Calculated properties

DFT (r2SCAN) run on Al₂N₅Sc₂Y (R3m), biaxial ε_∥ = -1%, (0001) plane finished: lattice parameter along the a axis = 3.095 Å, lattice constant c = 38.40 Å, mass density = 4.737 g/cc, average nearest-neighbor distance ⟨d_NN⟩ = 2.175 Å, shortest Al nearest-neighbour distance = 2.101 Å, maximum first-shell Al–neighbour separation r_max = 2.130 Å
DFT (r2SCAN) run on cubic NbO₃Sr finished: lattice parameter along the a axis = 4.038 Å, mass density = 5.764 g/cc, average nearest-neighbor distance ⟨d_NN⟩ = 2.186 Å [measured: a = 4.02 Å (cubic perovskite)]
DFT (r2SCAN) run on Nb₁₅Ti (Pm3̄m) finished: lattice parameter along the a axis = 6.598 Å, mass density = 8.333 g/cc, average nearest-neighbor distance ⟨d_NN⟩ = 2.850 Å
DFT (r2SCAN) run on AlIn₂PdRh₂Zr₃ (Amm2), biaxial ε_∥ = -1%, (001) plane finished: lattice parameter along the a axis = 3.400 Å, b-axis length = 12.94 Å, lattice constant c = 7.492 Å, mass density = 8.488 g/cc, average nearest-neighbor distance ⟨d_NN⟩ = 2.670 Å, shortest Al nearest-neighbour distance = 2.506 Å
DFT (r2SCAN) run on Fe₂Ge₃Nb₂Sc₂Si (Cm), biaxial ε_∥ = +0.75%, (100) plane finished: lattice parameter along the a axis = 9.926 Å, b-axis length = 3.841 Å, lattice constant c = 9.494 Å, mass density = 6.594 g/cc, average nearest-neighbor distance ⟨d_NN⟩ = 2.451 Å, shortest Si nearest-neighbour distance = 2.239 Å
r2SCAN+rVV10 run on MgTeMoO6 (P21212), +1% biaxial strain in the (001) plane finished: lattice parameter along the a axis = 5.068 Å, b-axis length = 5.300 Å, lattice constant c = 8.742 Å, mass density = 4.863 g/cc, average nearest-neighbor distance ⟨d_NN⟩ = 1.847 Å, shortest Mo nearest-neighbour distance = 1.713 Å [measured: MgTeMoO6 (P21212): a = 5.038, b = 5.269, c = 8.899 Å (296 K, diffraction, on the paper's own axes)]
r2SCAN+D3(BJ) run on Ga₃InS₄ (R3m), P = 8 GPa finished: lattice parameter along the a axis = 3.524 Å, lattice constant c = 43.87 Å, mass density = 4.776 g/cc, average nearest-neighbor distance ⟨d_NN⟩ = 2.327 Å, shortest Ga nearest-neighbour distance = 2.290 Å, maximum first-shell Ga–neighbour separation r_max = 2.539 Å
DFT (PBEsol) run on hcp Co, uniaxial [11̄00] strain of -0.8% finished: lattice parameter along the a axis = 2.439 Å, lattice constant c = 3.966 Å, mass density = 9.522 g/cc, average nearest-neighbor distance ⟨d_NN⟩ = 2.434 Å, shortest Co nearest-neighbour distance = 2.434 Å, maximum first-shell Co–neighbour separation r_max = 2.460 Å [measured: unstrained Co (hcp, P63/mmc): a = 2.507, c = 4.072 Å (298 K); unstrained Co (α, hcp, P63/mmc): density 8.9 g/cm³ (293 K)]
r2SCAN+D3(BJ) run on In₆SSe₅ (P3m1) finished: lattice parameter along the a axis = 3.999 Å, lattice constant c = 25.14 Å, mass density = 5.322 g/cc, average nearest-neighbor distance ⟨d_NN⟩ = 2.624 Å
rVV10 run on C₈H₉NOTe (P1̄), P = 1.5 GPa finished: lattice parameter along the a axis = 5.637 Å, b-axis length = 8.531 Å, lattice constant c = 9.107 Å, mass density = 2.207 g/cc, average nearest-neighbor distance ⟨d_NN⟩ = 1.175 Å, mean first-shell distance at the Te site = 2.090 Å
DFT (r2SCAN) run on AlInO₇Zn₄ (P6₃/mmc), uniaxial [11̄00] strain of -1.6% finished: lattice parameter along the a axis = 3.217 Å, lattice constant c = 32.94 Å, mass density = 5.730 g/cc, average nearest-neighbor distance ⟨d_NN⟩ = 1.952 Å, shortest Zn nearest-neighbour distance = 1.961 Å, maximum first-shell Zn–neighbour separation r_max = 1.984 Å [measured: unstrained AlInO7Zn4 ((1,4)-type, P63/mmc): a = 3.277, c = 32.72 Å]
DFT (r2SCAN) run on Y2Mo2O7 (Fd-3m), at 10 GPa finished: lattice parameter along the a axis = 10.12 Å, mass density = 6.173 g/cc, average nearest-neighbor distance ⟨d_NN⟩ = 2.053 Å, shortest O nearest-neighbour distance = 2.002 Å, maximum first-shell O–neighbour separation r_max = 2.191 Å, relative volume variation = -4.444 % [measured: Y2Mo2O7 (cubic pyrochlore, Fd-3m) at ambient pressure: a = 10.23 Å (powder, diffraction refinement)]
hybrid DFT (HSE06) run on MoS₄Sr (I4₁/amd), biaxial ε_∥ = +3%, (001) plane finished: lattice parameter along the a axis = 9.895 Å, lattice constant c = 7.543 Å, mass density = 2.804 g/cc, average nearest-neighbor distance ⟨d_NN⟩ = 2.318 Å, shortest Mo nearest-neighbour distance = 2.173 Å, maximum first-shell Mo–neighbour separation r_max = 2.173 Å
hybrid DFT (HSE06) run on Cd₂Hg₃Te₆Zn (Cm), P = 4 GPa finished: lattice parameter along the a axis = 16.58 Å, b-axis length = 4.457 Å, lattice constant c = 10.66 Å, mass density = 7.258 g/cc, average nearest-neighbor distance ⟨d_NN⟩ = 2.710 Å, avg. NN distance at the Te site (4 neighbors) = 2.740 Å
DFT (PBEsol) run on Ga₂MgMnRu₄ (P4/mmm), P = 7.5 GPa finished: lattice parameter along the a axis = 4.171 Å, lattice constant c = 5.964 Å, mass density = 9.969 g/cc, average nearest-neighbor distance ⟨d_NN⟩ = 2.548 Å, shortest Mg nearest-neighbour distance = 2.597 Å, maximum first-shell Mg–neighbour separation r_max = 2.597 Å
r2SCAN+rVV10 run on MoSe₁₀Ta₄ (R3m) finished: lattice parameter along the a axis = 3.424 Å, lattice constant c = 96.75 Å, mass density = 8.160 g/cc, average nearest-neighbor distance ⟨d_NN⟩ = 2.581 Å